At the DFT-r2SCAN level, Mg4Ta2O9 (P63/m) (remark: without LO-TO splitting) shows a top zone-centre optical mode of 840 cm-1. When Mg4Ta2O9 (P-3c1) is measured, the highest zone-centre phonon is 823 cm⁻¹ (powder, 84 K, Raman scattering). According to r2SCAN+rVV10, CNNbTa (No. 51) has a DOS near E_F (about ±0.2 eV) of 0.429 states/eV per atom. At the DFT-r2SCAN level, ScBi3As4O16 (P2) shows an average distance between Bi and its 8 nearest neighbours of 2.473 Å and an average distance between Sc and its 8 nearest neighbours of 2.309 Å. According to DFT-PBEsol, Ti4NiAg (Cmmm) (on the lattice of Ti4PdAg) (remark: without LO-TO splitting) has a top zone-centre optical mode of 295 cm-1. According to HISS+SOC, Ti3Pd (Pm-3n) (remark: without LO-TO splitting) has a top zone-centre optical mode of 294 cm-1. At the DFT-PBEsol level, AsLaS₂ (No. 8) shows a lowest optical-branch frequency at the BZ center (negative for an imaginary mode) of 48.37 cm-1. According to DFT-r2SCAN, Ca₂CdO₆S (No. 148) has a static dielectric constant ε_0 of 16. According to evGW@r2SCAN, half-Heusler TiPtGe (F-43m) (-0.75% uniaxial strain along [110]) has a theoretical band gap of 1.4 eV. At the PBEsol+DMFT level, C₂NV₃ (No. 71) (+0.5% biaxial strain parallel to (001)) shows a max. long-lived d moment (PM state) of 0.182 Bohr magnetons, a largest instantaneous d-electron local moment of 1.746 Bohr magnetons and a quasiparticle mass renormalisation of 1.287. At the DFT-HSE06 level, NiIr7 (Fm-3m) shows a mean atomic volume of 14 Å³ per atom. At the PET-OMAD-S (machine-learned potential) level, MgScRh4 (F-43m) shows a lowest optical-branch frequency at the BZ center (negative for an imaginary mode) of -29.36 cm-1. At the PET-OMAD-S (machine-learned potential) level, CuInBi (P63mc) shows a lowest optical-branch frequency at the BZ center (negative for an imaginary mode) of 40.08 cm-1.